Simulation summary

* romarchite (tin monoxide): r²SCAN+rVV10 bulk modulus 46 GPa; vs measured: bulk modulus 35 GPa (powder, energy-dispersive X-ray diffraction under pressure)